Simulation summary

[PBEsol] calcium peroxide (Cmcm): ρ_calc = 2.870 g cm⁻³, average nearest-neighbour interatomic distance = 1.784 Å, unit-cell edge length a = 4.500 Å, lattice parameter b = 8.152 Å, lattice parameter c = 4.547 Å, mean distance d_avg of the 8 nearest atoms from the Ca site = 2.384 Å; vs expt.: CaO2 (I4/mmm): density 3.23 g/cm³
[r2SCAN] Au3 Pd1 (P63/mmc): ρ_calc = 17.17 g cm⁻³, average nearest-neighbour interatomic distance = 2.847 Å, unit-cell edge length a = 5.728 Å, lattice parameter c = 4.746 Å, mean distance d_avg of the 12 nearest atoms from the Pd site = 2.874 Å
[HSE06] Be1 Se4 Zn3 (R3m): ρ_calc = 5.000 g cm⁻³, average nearest-neighbour interatomic distance = 2.374 Å, unit-cell edge length a = 3.935 Å, lattice parameter c = 38.70 Å, mean distance d_avg of the 4 nearest atoms from the Be site = 2.327 Å
[r2SCAN] Ga1 Si1 Ta4 (I422): ρ_calc = 13.88 g cm⁻³, average nearest-neighbour interatomic distance = 2.621 Å, unit-cell edge length a = 6.217 Å, lattice parameter c = 5.087 Å, mean distance d_avg of the 15 nearest atoms from the Ta site = 3.038 Å
[r2SCAN] NbPdGe (P63mc): ρ_calc = 9.410 g cm⁻³, average nearest-neighbour interatomic distance = 2.611 Å, unit-cell edge length a = 4.327 Å, lattice parameter c = 5.920 Å, mean distance d_avg of the 14 nearest atoms from the Nb site = 2.915 Å
[r2SCAN] C1 Ge3 Si2 (Cm): ρ_calc = 4.543 g cm⁻³, average nearest-neighbour interatomic distance = 2.103 Å, unit-cell edge length a = 12.19 Å, lattice parameter b = 3.630 Å, lattice parameter c = 5.213 Å, conventional unit-cell parameter β = 115.0 deg
[rVV10] Ge1 S2 Se2 Ti1 (P-3m1): ρ_calc = 4.364 g cm⁻³, average nearest-neighbour interatomic distance = 2.532 Å, unit-cell edge length a = 3.560 Å, lattice parameter c = 11.88 Å, mean distance d_avg of the 6 nearest atoms from the Ti site = 2.475 Å
[r2SCAN] Al1 Co1 Rh1 Zr1 (F-43m) (remark: not the ground state): ρ_calc = 7.779 g cm⁻³, average nearest-neighbour interatomic distance = 2.688 Å, unit-cell edge length a = 6.207 Å, mean distance d_avg of the 8 nearest atoms from the Rh site = 2.688 Å
[PBEsol] EuCoGe3 (I4mm): ρ_calc = 8.098 g cm⁻³, average nearest-neighbour interatomic distance = 2.436 Å, unit-cell edge length a = 4.242 Å, lattice parameter c = 9.771 Å, mean distance d_avg of the 5 nearest atoms from the Co site = 2.296 Å; vs expt.: a = 4.319, c = 9.885 Å (BaNiSn3-type tetragonal, single crystal, x-ray diffraction)
[r2SCAN+D3(BJ)] I6 Ti1 V1 (P-31m) (remark: not the ground state): ρ_calc = 4.964 g cm⁻³, average nearest-neighbour interatomic distance = 2.764 Å, unit-cell edge length a = 7.101 Å, lattice parameter c = 6.589 Å, mean distance d_avg of the 6 nearest atoms from the Ti site = 2.761 Å
[PBEsol] Sn4MgSe2Te3 (R3m): ρ_calc = 6.142 g cm⁻³, average nearest-neighbour interatomic distance = 2.987 Å, unit-cell edge length a = 4.303 Å, lattice parameter c = 52.60 Å, mean distance d_avg of the 6 nearest atoms from the Sn site = 3.077 Å
[r2SCAN] Ca3GaO (Pm-3m), +0.8% biaxial strain in the (001) plane (remark: doubtful: the k-mesh, or the interpolation on it, may be too coarse): ρ_calc = 3.115 g cm⁻³, average nearest-neighbour interatomic distance = 2.586 Å, shortest Ga–neighbor distance in the first coordination shell = 3.378 Å, perpendicular strain ε_⊥ along the (001) normal = -0.691 %
[r2SCAN] Ta2Co3Al (Cmmm): ρ_calc = 11.95 g cm⁻³, average nearest-neighbour interatomic distance = 2.481 Å, unit-cell edge length a = 4.232 Å, lattice parameter b = 13.20 Å, lattice parameter c = 2.814 Å, mean distance d_avg of the 8 nearest atoms from the Ta site = 2.635 Å
[r2SCAN] Cd1 Pb3 S2 Se2 (Pmm2): ρ_calc = 7.505 g cm⁻³, average nearest-neighbour interatomic distance = 2.914 Å, unit-cell edge length a = 4.198 Å, lattice parameter b = 5.980 Å, lattice parameter c = 8.428 Å, mean distance d_avg of the 6 nearest atoms from the Cd site = 2.901 Å
[r2SCAN] Ti3W5 (C2): ρ_calc = 13.84 g cm⁻³, average nearest-neighbour interatomic distance = 2.691 Å, unit-cell edge length a = 5.479 Å, lattice parameter b = 8.994 Å, lattice parameter c = 5.488 Å, conventional unit-cell parameter β = 109.4 deg
[r2SCAN] Cs1 Hf2 N3 (P-3m1): ρ_calc = 9.686 g cm⁻³, average nearest-neighbour interatomic distance = 2.332 Å, unit-cell edge length a = 3.299 Å, lattice parameter c = 9.675 Å, mean distance d_avg of the 6 nearest atoms from the Cs site = 3.140 Å